With PBE, we obtain for tetragonal Ca2 O6 Sn1 Ti1 in I4/m a volume per atom of 12.2 Å3/atom. With LDA, we obtain for tetragonal Ga3 K1 Na1 in I4/mmm a volume per atom of 23.9 Å3/atom. Calculations on tetragonal Br1 Cl5 Cs2 Pb1 Sn1 in I4mm with r2SCAN yield a volume per atom of 36.3 Å3/atom. When Pd (Fm-3m) is measured, the volume is 14.71 Å³/atom (diffraction). Calculations on cubic Pd in Fm-3m with r2SCAN yield a volume per atom of 14.9 Å3/atom. With MACE-MPA-0 (machine-learned potential), we obtain for monoclinic Al6 As1 N4 P1 in Cm a volume per atom of 13.4 Å3/atom. With PBE+D3(BJ), we obtain for HfZrS2Te2 in Pm a volume per atom of 25.2 Å3/atom. Calculations on Sr2TiSnO6 in I4/m with PBEsol yield a volume per atom of 12.5 Å3/atom. Calculations on triclinic N1 Nb1 P1 Ta1 in P1 with PBEsol yield a volume per atom of 13.3 Å3/atom. Calculations on monoclinic Mo1 Se1 Te1 in Pm with PBE+D3(BJ) yield a volume per atom of 22.5 Å3/atom. When DyTaO4 (P2/c) is measured, the volume is 12.36 Å³/atom (diffraction). With PBEsol, we obtain for M'-DyTaO₄ (remark: not the ground state; doubtful: the cells may be in different spin or electronic states, so their differences needn't come from the stated change) a volume per atom of 12.2 Å3/atom. With PET-MAD-S 1.6 (machine-learned potential), we obtain for triclinic Al1 As3 In5 N1 P1 Sb1 in P1 a volume per atom of 25.4 Å3/atom. Calculations on orthorhombic ordered Hf₀.₇₅Zr₀.₂₅N in Imm2 with LDA yield a volume per atom of 11.2 Å3/atom. With PET-OMAD-S (machine-learned potential), we obtain for orthorhombic Ag2 Hg1 Sr1 in Cmcm a volume per atom of 23.4 Å3/atom. Calculations on monoclinic Bi4 Ni3 in C2/m with SevenNet-l3i5 (machine-learned potential) yield a volume per atom of 21.2 Å3/atom. Calculations on monoclinic Al2 Ga3 In1 N6 in Pm with PBE yield a volume per atom of 12.0 Å3/atom. Calculations on CaHF in F-43m with PBEsol yield a volume per atom of 13.1 Å3/atom.